Within LDA, MnNi$_{6}$Hg in P4/mmm is found to have a formation energy from the elements of 0.1 eV per atom. Hg$_{4}$SnS$_{4}$Te in R3m was studied in PBEsol, where its formation energy from the elements equals -0.1 eV per atom. Cs3NaS4 in Immm was studied in r²SCAN, where its formation energy from the elements equals -1.1 eV per atom. TiW$_{2}$Al$_{2}$ in P4/mbm was studied in HSE06, where its formation energy from the elements equals -0.1 eV per atom. Within PBEsol, Mn4HgS4Te in Cm is found to have a formation energy from the elements of -0.3 eV per atom. Within HSE06, USb$_{2}$ in Pnma (remark: doubtful: it includes the strain energy of another functional's geometry) is found to have a formation energy from the elements of -0.7 eV per atom. When USb2 (P4/nmm) is measured, the formation enthalpy is -176 kJ/mol (at 298 K, from a table of recommended values). Within AM05, Ca$_{2}$Cd$_{3}$Cu$_{2}$ in C2/m (remark: doubtful: it includes the strain energy of another functional's geometry) is found to have a formation energy from the elements of -0.2 eV per atom. TaPd$_{6}$Sb in P4/mmm was studied in PBEsol, where its formation energy from the elements equals -0.4 eV per atom. Within PBEsol, Cs3RbI4 in Im-3m is found to have a formation energy from the elements of -1.7 eV per atom. Nb$_{4}$SnC$_{3}$ in P6$_{3}$/mmc was studied in PET-OMAD-S (machine-learned potential), where its formation energy from the elements equals -0.6 eV per atom. orthorhombic perovskite ScAlO$_{3}$ was studied in r²SCAN, where its formation energy from the elements equals -3.6 eV per atom. Within HSE06, CaPdSn2 in Cmcm is found to have a formation energy from the elements of -0.7 eV per atom. CrNi$_{5}$Cu$_{2}$ in I4/mmm was studied in HSE06 (remark: doubtful: it relaxed to a cell whose proportions differ from the given one's by over 8%), where its formation energy from the elements equals 0.0 eV per atom. Within r²SCAN, Nb4MoSi3C8 in P3m1 is found to have a formation energy from the elements of 0.1 eV per atom. Within PET-MAD-S 1.6 (machine-learned potential), Sr3Ca3SeTeS4 in #5 is found to have a formation energy from the elements of -2.4 eV per atom. TiPt3SiGe in P-6m2 was studied in PBEsol, where its formation energy from the elements equals -0.4 eV per atom. Within rSCAN, Sn$_{5}$S$_{2}$SeTe$_{2}$ in R$\bar{3}$m (remark: doubtful: it includes the strain energy of another functional's geometry) is found to have a formation energy from the elements of -0.3 eV per atom. Nb$_{2}$CoAl$_{3}$ in R$\bar{3}$m was studied in HSE06 (remark: doubtful: it includes the strain energy of another functional's geometry), where its formation energy from the elements equals -0.4 eV per atom. Within r²SCAN, Sc5Pt4Hg in P4/mmm is found to have a formation energy from the elements of -1.2 eV per atom. Within vdW-DF2, ZrSiC$_{2}$ in P$\bar{4}$m2 is found to have a formation energy from the elements of -0.1 eV per atom. Within r²SCAN, NbMo$_{3}$CN$_{3}$ in P3m1 is found to have a formation energy from the elements of -0.6 eV per atom. Within MS0, In$_{4}$N$_{3}$P in Cm is found to have a formation energy from the elements of 0.1 eV per atom. TaPtSe$_{2}$Te$_{2}$ in P$\bar{3}$m1 was studied in r2SCAN+rVV10, where its formation energy from the elements equals -0.4 eV per atom. Within r²SCAN, SrZrO3 in R-3c is found to have a formation energy from the elements of -3.6 eV per atom. In the lab, SrZrO3 (Pnma) shows a formation enthalpy of -1767.3 kJ/mol (298 K).